Simulation summary

Task: estimate the SevenNet-l3i5 (machine-learned potential) result for Cu₃CaB₂ in P6/mmm, no. 191.
Answer: bulk modulus 161 GPa

Task: estimate the GGA-PBEsol result for Pt₂YLaB₂N₂ in P4mm, no. 99.
Answer: elastic constant C33 409.5 GPa, elastic constant C44 86.95 GPa, Poisson's ratio (Hill average) 0.285, longitudinal speed of sound in a polycrystal 5.648 km/s, transverse speed of sound in a polycrystal 3.099 km/s and elastic Debye temperature 431.5 K

Task: estimate the SCAN+rVV10 result for Sn₂AgIn₂ in P3m1, no. 156.
Answer: density of states within about 0.2 eV of the Fermi level 0.462 states/eV per atom

Task: estimate the DD-RSH-CAM result for FrCs2I3Cl6 in C2/m.
Answer: calculated band gap 4.82 eV

Task: estimate the HSE06+D3 result for SiH₃Cl (monochlorosilane) in Pmn2₁, no. 31.
Answer: density 1.308 g/cm³, mean distance to the nearest neighbour 1.592 Å, lattice constant a 6.502 Å, lattice constant b 5.675 Å, lattice constant c 4.580 Å and mean distance from the Cl site to its first shell of neighbours 2.060 Å

Q: What does GGA-PBEsol give for WPtBaO₆ in P312, no. 149?
A: The volume is 15.1 Å³/atom.

Q: What does GGA-PBEsol give for beta′-molybdenum(VI) oxide in P2₁/c, no. 14?
A: The lowest optical phonon at the zone centre (negative if imaginary) is -25.57 cm⁻¹.

Q: What does HSE give for Ir₇Fe in Fm3̄m, no. 225 (at 10 GPa) (remark: not the ground state; doubtful)?
A: The density of states within about 0.2 eV of the Fermi level is 0.619 states/eV per atom.

Q: What does r²SCAN give for Rh₂Y₂Mg in Immm, no. 71?
A: The lattice constant a is 4.215 Å, the lattice constant b is 5.956 Å, the lattice constant c is 8.291 Å, the density is 6.510 g/cm³, the mean distance to the nearest neighbour is 2.771 Å and the shortest distance from Rh to its first shell of neighbours is 2.653 Å.

Measurements on unstrained Al4CO4 (Cmc21) find a volume of 12.46 Å³/atom (diffraction).
Task: estimate the PET-OMAD-S+D3(BJ) (machine-learned potential) result for Al₄CO₄ (aluminum tetraoxycarbide) in Cmc2₁, no. 36 (+1% biaxial strain in the (001) plane).
Answer: volume 12.4 Å³/atom

Task: estimate the TASK result for CdAgNaGeSe₄ in I4̄, no. 82 (+0.5% uniaxial strain along [100]).
Answer: calculated band gap 2.08 eV

Q: What does r2SCAN+D3(BJ) give for VBrCl in P3m1 (remark: not the ground state)?
A: The electron effective mass is 1.32 m_e.

Task: estimate the r²SCAN result for Hf2TiN in P63/mmc (remark: without LO-TO splitting).
Answer: highest zone-center phonon 487 cm-1

Task: estimate the GGA-PBEsol result for NH₄At in Imm2, no. 44 (+2% biaxial strain in the (001) plane) (remark: without LO-TO splitting).
Answer: highest zone-center phonon 3281 cm-1

Q: What does r2SCAN+rVV10 give for NbPb₂O₄ in I4/mmm, no. 139?
A: The density of states within about 0.2 eV of the Fermi level is 0.396 states/eV per atom.

Task: estimate the DFT-LDA result for ordered Ga₀.₅Al₀.₅P in P4̄m2, no. 115 (-0.8% biaxial strain in the (110) plane).
Answer: volume 19.9 Å³/atom

Q: What does PET-MAD-S 1.6 (machine-learned potential) give for Al₄NP₂As in Pm, no. 6?
A: The bulk modulus is 93 GPa.

Q: What does HSE06+D3 give for HOF in P2₁2₁2₁, no. 19 (at 1 GPa)?
A: The longest distance from O to its first shell of neighbours is 0.992 Å and the change in volume is -7.417 %.

Q: What does r²SCAN give for Al₄P₂AsSb in Pmm2, no. 25?
A: The formation energy is -0.55 eV/atom.

Task: estimate the r²SCAN result for Rb₂AsBr₅ in I4mm, no. 107 (remark: without LO-TO splitting).
Answer: highest zone-center phonon 280 cm-1

Q: What does r²SCAN give for GaAlFe₆Si₄ in I4/mmm, no. 139 (+3% uniaxial strain along [001])?
A: The volume is 10.7 Å³/atom.

Experimentally, unstrained Pt (Fm-3m) has a resistivity of 10.5 μΩ cm (polycrystal, 293 K, handbook value) and an electron–phonon coupling constant of 0.6 (empirical, from tunnelling, Tc and specific heat). Experimentally, unstrained Pt (fcc, Fm-3m) has a resistivity of 9.83 μΩ cm (273 K).
Q: What does GGA-PBEsol give for Pt (platinum) in Fm3̄m, no. 225 (+0.75% biaxial strain in the (111) plane)?
A: The resistivity from phonons at 300 K (in the basal plane) is 8.087 μΩ cm, the resistivity from phonons at 300 K (along c) is 7.522 μΩ cm, the electron-phonon coupling constant λ is 0.531 and the electrons' mean free path at 300 K is 5.917 nm.

Task: estimate the GGA-PBEsol result for K₄H₂O₂BrCl in Pm, no. 6 (remark: doubtful).
Answer: hole mass (harmonic mean over directions) 2.850 m_e

Q: What does GGA-PBEsol give for YLiTl₂I₆ in Fm3̄m, no. 225 (remark: doubtful)?
A: The hole mass (harmonic mean over directions) is 0.878 m_e.